Simulation summary

Within HISS, Al3GaInP5 (Imm2, No. 44) (-1% (001) biaxial strain) is found to have a computed smallest direct gap of 2.647 eV.

Within r2SCAN, zincblende GaSb (F-43m, No. 216) (external pressure of 1.5 GPa) is found to have a computed smallest direct gap of 0.593 eV. Measurements on GaSb (zincblende, F-43m) at ambient pressure find a band gap of 0.81 eV (4 K).

Within r2SCAN, Al7Co (Fm-3m, No. 225) is found to have a computed band gap of 0.00 eV.

LiRuZn2 (P4/mmm, No. 123) was studied in PBEsol, where its atomic volume equals 13.0 Å³ per atom.

Within r2SCAN, BrCl2Cs3I3K3 (Cm, No. 8) is found to have a ΔH_f of -2.00 eV per atom.

VCuAl (P4/nmm) was studied in HSE06, where its density of states N(E) averaged over approximately E_F ± 0.2 eV equals 0.350 states/eV per atom.

Within r2SCAN, CdS3Zn2 (Cc, No. 9) (external pressure of 8 GPa) is found to have a cell length a of 6.581 Å, a lattice parameter b of 11.47 Å, a c lattice constant of 6.540 Å, a calculated density of 4.825 g/cm3, a mean distance to the closest neighbouring atom of 2.297 Å and a shortest Zn nearest-neighbour distance of 2.260 Å.

cinnabar (HgS) (P3221) was studied in PET-OMAD-S (machine-learned potential), where its C44 equals 18.37 GPa, its Poisson's ratio (Voigt–Reuss–Hill average) equals 0.253, its longitudinal sound speed in the polycrystalline material equals 2.263 km/s, its polycrystalline shear wave velocity equals 1.302 km/s and its Debye characteristic temperature from elastic data equals 150.8 K. In the lab, it shows a C44 of 21.4 GPa (α (cinnabar), single crystal, constant electric field), a longitudinal speed of sound of 2.4 km/s (cinnabar) and a transverse speed of sound of 1.27 km/s (cinnabar). In the lab, HgS (phase not stated) shows a Debye temperature of 152 K (calorimetric, extrapolated to 0 K).

AgAuTeY2 (P-6m2, No. 187) was studied in PBEsol, where its cell length a equals 4.535 Å, its c lattice constant equals 7.181 Å, its calculated density equals 7.922 g/cm3, its mean distance to the closest neighbouring atom equals 2.942 Å, its shortest Te nearest-neighbour distance equals 3.232 Å and its distance from tellurium to the furthest atom in its first coordination sphere equals 3.590 Å.

Hf4Si4TaW3 (I-42m, No. 121) was studied in MACE-MPA-0 (machine-learned potential), where its lowest optical phonon frequency at Γ (imaginary shown as negative) equals -57.76 cm^-1.

Within PBEsol, HfPdCuSi2 (I-4m2) is found to have a lowest optical phonon frequency at Γ (imaginary shown as negative) of 105.9 cm^-1, a basal-plane ρ_e-ph at 300 K of 16.04 μΩ cm, a phonon-limited resistivity along the c axis at 300 K of 15.46 μΩ cm, an electron-phonon coupling constant λ of 0.268 and an electron mean free path (EMFP) at 300 K of 10.47 nm.

CuTaTi (P4/nmm, No. 129) (external pressure of 6 GPa) was studied in vdW-DF-cx, where its atomic volume equals 14.7 Å³ per atom.